## monoclinic Sn4S3Se5 (Pm), phosphorus substituting for sulfur (site 1 of 3), 1 in 6
DFT-LDA results
remark: doubtful: it includes the strain energy of another functional's geometry
substitution energy: 1.73 eV

## TiNiAl2 (I4/mmm), (100) surface, 6.5 Å film
DFT (r2SCAN) results
theoretical E_gap: 0.00 eV

## diamond (C), (111) face, 4.1 Å film, hydrogen-capped
LAK results
ionization potential (IP): 4.21 eV

## orthorhombic NbW (Cmme)
DFT (PBEsol) results
D(E) averaged from about 0.2 eV below to about 0.2 eV above EF: 0.610 states/eV per atom

## orthorhombic Ga4AlP3As2 (Imm2), germanium substituting for gallium (next to 1 As and 3 P), 12.5% Ge
DFT (PBE) results
unit-cell edge length a: 3.999 Å
lattice constant b: 19.91 Å
lattice constant c: 5.593 Å
average distance from the impurity site to the 4 nearest atoms: 2.469 Å
volume change per atom: 1.354 %

## tetragonal ZrOS (P4/nmm), neutral H interstitial, 48-atom cell
DFT (PBE) results
maximum change in position of a host atom: 0.101 Å

## orthorhombic ZrTiGe2Si2 (F222)
DFT (r2SCAN) results
mean Zr–neighbor distance (10 nearest neighbors): 2.813 Å

## monoclinic LaYC2I2 (Cm)
WC results
remark: doubtful: it includes the strain energy of another functional's geometry
formation energy per atom: -1.02 eV atom⁻¹

## monoclinic PbGeSi6C6Sn2 (Pm), 2D sheet, 2 layers
rVV10 results
cleaving energy: 0.43 J/m^2

## CuCrS2 (R3m)
DFT (r2SCAN) results
maximum local spin moment: 2.760 μ_B
lab value: ordered moment = 2.37 μB (for Cr, by neutron diffraction)

## 1T-SnS2, 2D sheet, 2 layers
r2SCAN+D3(BJ) results
cleaving energy: 0.30 J/m^2

## YF3 (P-3m1), (10-10) surface, 6.8 Å film
DFT (PBE) results
surface energy σ: 0.34 J/m^2